DFT (PBEsol) run on MoB₂ in P6/mmm, no. 191, with the lattice vectors of VB₂ (remark: doubtful) finished: Voigt–Reuss–Hill shear modulus = 250.4 GPa, modulus of elasticity (Hill average) = 645.0 GPa, Voigt-Reuss-Hill Poisson ratio ν_VRH = 0.288, aggregate compressional wave velocity VP = 9.953 km s⁻¹, S-wave velocity of the polycrystalline material = 5.429 km s⁻¹, θD^el = 914.5 K [expt.: unstrained MoB2 (phase not stated): Young's modulus 569 GPa, Debye temperature 534 K (calorimetric, low-temperature heat capacity)]
PET-OMAD-S (machine-learned potential) run on Li₂AuIn in F-43m, no. 216 finished: atomic volume = 16.7 Å^3/atom [expt.: volume 16.90 Å³/atom (diffraction)]